Simulation summary

formula, symmetry, case, functional, remark, result, measured
Zr3GeO8, I-42m, "Sc substituting for Zr (4-fold site), 1 in 6", DFT-r2SCAN, -, total magnetic moment per cell 0.999 μB; maximum spin magnetic moment on a single atom 0.113 μB, -
Li₆O₂ClBr, #123, "Mn atom occupying a Li lattice site (site 2 of 3), 1 out of 18", PBE0, -, calculated gap between the highest occupied and lowest unoccupied levels 2.500 eV; total magnetic moment per cell 4 μB; maximum spin magnetic moment on a single atom 3.316 μB, -
phoenicochroite (CrPb₂O₅), -, "neutral native Pb interstitial, 32 atoms per supercell, pure elements as reference", DFT-PBE, -, formation energy E_f 2.2 eV, -
CuO (cupric oxide), #131, "(101) surface plane, 7.6 Å thick film", DFT-PBEsol, -, electronic DOS in a window of about ±0.2 eV centered on the Fermi energy 0.691 states/eV per atom, -
Zr3Al, P63/mmc, "(0001) surface, 7.5 Å film", rSCAN, -, vacuum work function 4.1 eV, -
Cs2SiP2, Ibam, -, DFT-PBEsol, -, atomic volume 32 A^3/atom, volume 32.66 Å³/atom (diffraction)
CaZrCo4Si4, C2/m, "(010) surface, 3.8 Å film", PW91, -, vacuum work function 4.0 eV, -
PtNiAl₂, #4, "(100) surface plane, 4.7 Å thick film", DFT-PBEsol, -, surface energy γ 1.8 J/m^2, -
Cd₂Zn₃Se₄Te, #44, "(100) surface plane, 8.5 Å thick film", DFT-PBE, -, EA 4.1 eV, -
CdInAlO4, R3m, "(11-20) surface, 5.0 Å film", DFT-HSE06, -, VBM depth below vacuum 6.5 eV, -
ZrHfO4, P2/c, "(001) surface, 7.9 Å film", DFT-PBEsol, -, VBM depth below vacuum 6.0 eV, -
InTe (indium monotelluride), -, "Cd atom occupying an In lattice site in a sheet, 1 out of 18", DFT-PBE, "doubtful: a missing or small moment may come from starting with too little spin, or none", total magnetic moment per cell 0.000 μB; maximum spin magnetic moment on a single atom 0.000 μB, -